Computed values

formula, symmetry, system, theory, remark, calculated Eg^dir [eV], experimental value
rhombohedral Cd3MgS3Se, "R3m, rhombohedral", -, r²SCAN, -, 1.914, -
CsH2N, P21/m, -, WC, -, 2.017, -
rhombohedral SrSnF6, "R-3, rhombohedral", using the BaSnF6 cell parameters, HSE06, doubtful, 7.140, -
h-boron nitride, -, sheared by +1.5% between the [0001] and [1-100] axes, rVV10, -, 4.535, "BN (hexagonal (layered), P63/mmc): smallest direct gap = 6.42 eV (film, 300 K, photocurrent excitation spectroscopy)"